Calculated properties

rhombohedral YOF (R-3m, No. 166) by an estimate of Ce³⁺'s light (PBEsol ΔSCF and a learned potential's force constants) => estimated Ce³⁺ Stokes shift 0.12 eV, estimated bandwidth of each component of the Ce³⁺ emission doublet at 300 K 147 meV
SrAl2S4 (I422, No. 97) by an estimate of Ce³⁺'s light (r²SCAN+U ΔSCF and a learned potential's force constants) => estimated Ce³⁺ Stokes shift 0.06 eV, estimated bandwidth of each component of the Ce³⁺ emission doublet at 300 K 92 meV
NaSr4Y(BO3)4 (P2/m) by an estimate of Ce³⁺'s light (r²SCAN+U ΔSCF and a learned potential's force constants) => estimated Ce³⁺ Stokes shift 0.51 eV, estimated bandwidth of each component of the Ce³⁺ emission doublet at 300 K 311 meV
LaLuI6 (R3, No. 146) by an estimate of Ce³⁺'s light (r²SCAN+U ΔSCF and a learned potential's force constants) => estimated Ce³⁺ Stokes shift 0.09 eV, estimated bandwidth of each component of the Ce³⁺ emission doublet at 300 K 115 meV
Ca3MgHfSi3O12 (Ia-3, No. 206) by an estimate of Ce³⁺'s light (r²SCAN+U ΔSCF and a learned potential's force constants) => estimated Ce³⁺ Stokes shift 0.32 eV, estimated bandwidth of each component of the Ce³⁺ emission doublet at 300 K 240 meV
Sr2Si5N8 (Pmn2_1, No. 31) by an estimate of Ce³⁺'s light (r²SCAN+U ΔSCF and a learned potential's force constants) => estimated Ce³⁺ Stokes shift 0.30 eV, estimated bandwidth of each component of the Ce³⁺ emission doublet at 300 K 224 meV
Rb3Ca2TaO6 (C2/m, No. 12) by an estimate of Ce³⁺'s light (r²SCAN+U ΔSCF and a learned potential's force constants) => estimated Ce³⁺ Stokes shift 0.35 eV, estimated bandwidth of each component of the Ce³⁺ emission doublet at 300 K 251 meV
Gd2MgB4O10 (P21/c) by an estimate of Ce³⁺'s light (r²SCAN+U ΔSCF and a learned potential's force constants) => estimated Ce³⁺ Stokes shift 0.14 eV, estimated bandwidth of each component of the Ce³⁺ emission doublet at 300 K 171 meV
CaMg(CO3)2 (P-4n2, No. 118) by an estimate of Ce³⁺'s light (PBEsol ΔSCF and a learned potential's force constants) => estimated Ce³⁺ Stokes shift 0.17 eV, estimated bandwidth of each component of the Ce³⁺ emission doublet at 300 K 184 meV
Sr3Lu2Si3O12 (Ia-3d), site: Sr by an estimate of Ce³⁺'s light (PBEsol ΔSCF and a learned potential's force constants) => estimated Ce³⁺ Stokes shift 0.26 eV, estimated bandwidth of each component of the Ce³⁺ emission doublet at 300 K 216 meV
π-YBO3 by an estimate of Ce³⁺'s light (PBEsol ΔSCF and a learned potential's force constants) => estimated Ce³⁺ Stokes shift 0.10 eV, estimated bandwidth of each component of the Ce³⁺ emission doublet at 300 K 133 meV
LaMg2TaN4 (I-42m) by an estimate of Ce³⁺'s light (PBEsol ΔSCF and a learned potential's force constants) => estimated Ce³⁺ Stokes shift 0.18 eV, estimated bandwidth of each component of the Ce³⁺ emission doublet at 300 K 182 meV
vaterite LuBO3 (C2/c, No. 15) by an estimate of Ce³⁺'s light (r²SCAN+U ΔSCF and a learned potential's force constants) => estimated Ce³⁺ Stokes shift 0.23 eV, estimated bandwidth of each component of the Ce³⁺ emission doublet at 300 K 205 meV
LiSr2Mg2AlN4 (P2_1/m, No. 11) by an estimate of Ce³⁺'s light (r²SCAN+U ΔSCF and a learned potential's force constants) => estimated Ce³⁺ Stokes shift 0.19 eV, estimated bandwidth of each component of the Ce³⁺ emission doublet at 300 K 182 meV
Ba3HfO5 (I4/mcm) by an estimate of Ce³⁺'s light (r²SCAN+U ΔSCF and a learned potential's force constants) (remark: in a strongly distorted host) => estimated Ce³⁺ Stokes shift 0.82 eV, estimated bandwidth of each component of the Ce³⁺ emission doublet at 300 K 361 meV
NaCaPO4 (Pnma, No. 62) by an estimate of Ce³⁺'s light (PBEsol ΔSCF and a learned potential's force constants) => estimated Ce³⁺ Stokes shift 0.36 eV, estimated bandwidth of each component of the Ce³⁺ emission doublet at 300 K 240 meV
Sr3Al2Hf2SiO12 (I4_1/acd, No. 142), site: Sr2 by an estimate of Ce³⁺'s light (PBEsol ΔSCF and a learned potential's force constants) => estimated Ce³⁺ Stokes shift 0.25 eV, estimated bandwidth of each component of the Ce³⁺ emission doublet at 300 K 213 meV
rhombohedral LaOF by an estimate of Ce³⁺'s light (r²SCAN+U ΔSCF and a learned potential's force constants) => estimated Ce³⁺ Stokes shift 0.39 eV, estimated bandwidth of each component of the Ce³⁺ emission doublet at 300 K 266 meV
Ba2SrH4(CN2) (P4/mbm, No. 127) by an estimate of Ce³⁺'s light (PBEsol ΔSCF and a learned potential's force constants) => estimated Ce³⁺ Stokes shift 0.67 eV, estimated bandwidth of each component of the Ce³⁺ emission doublet at 300 K 430 meV
Gd3YO6 (R-3, No. 148) by an estimate of Ce³⁺'s light (r²SCAN+U ΔSCF and a learned potential's force constants) => estimated Ce³⁺ Stokes shift 0.30 eV, estimated bandwidth of each component of the Ce³⁺ emission doublet at 300 K 238 meV
CaMgS2 (R-3m) by an estimate of Ce³⁺'s light (r²SCAN+U ΔSCF and a learned potential's force constants) => estimated Ce³⁺ Stokes shift 0.16 eV, estimated bandwidth of each component of the Ce³⁺ emission doublet at 300 K 157 meV
Rb3GdMgHfO6 (C2, No. 5) by an estimate of Ce³⁺'s light (r²SCAN+U ΔSCF and a learned potential's force constants) => estimated Ce³⁺ Stokes shift 0.32 eV, estimated bandwidth of each component of the Ce³⁺ emission doublet at 300 K 245 meV
LiGdSi2N4 (Pc) by an estimate of Ce³⁺'s light (r²SCAN+U ΔSCF and a learned potential's force constants) => estimated Ce³⁺ Stokes shift 0.50 eV, estimated bandwidth of each component of the Ce³⁺ emission doublet at 300 K 290 meV
Ca2SnBr6 (R-3m, No. 166) by an estimate of Ce³⁺'s light (r²SCAN+U ΔSCF and a learned potential's force constants) => estimated Ce³⁺ Stokes shift 0.08 eV, estimated bandwidth of each component of the Ce³⁺ emission doublet at 300 K 107 meV